With r2SCAN, we obtain for the (10-10) NiAs-type chromium monoantimonide surface (10.4 Å film) a computed E_gap of 0.00 eV. As measured, bulk CrSb (P63/mmc) has a band gap of 0 eV (metallic, no gap).
Calculations on an ultrathin sheet of Mg2CaCl6 with HSE06 yield a computed E_gap of 7.10 eV.
Calculations on the (010) orthorhombic Hg2ZnTe3 surface (Imm2, orthorhombic) (20.0 Å film) with PBEsol yield a computed E_gap of 0.59 eV.
With WC, we obtain for PtNiCu2Al4 (Pmm2) a computed E_gap of 0.00 eV.
With PBEsol+D3, we obtain for InAlO3 (P63/mmc) a computed E_gap of 2.25 eV.
Calculations on the (0001) hcp copper surface (4.2 Å film) with PBEsol yield a computed E_gap of 0.00 eV. Measurements on bulk Cu (phase not stated) find a band gap of 0 eV (a metal, no gap).
With optB88-vdW, we obtain for the (010) orthorhombic HfZr2TiN2 surface (Amm2, orthorhombic) (15.2 Å film) a computed E_gap of 0.00 eV.
Calculations on the (10-10) wurtzite aluminum monophosphide surface (P63mc, hexagonal) (10.0 Å film) with HSE06@PBE yield a computed E_gap of 2.59 eV. In experiments on bulk AlP (zincblende, F-43m), the band gap is 2.42 eV (300 K, indirect).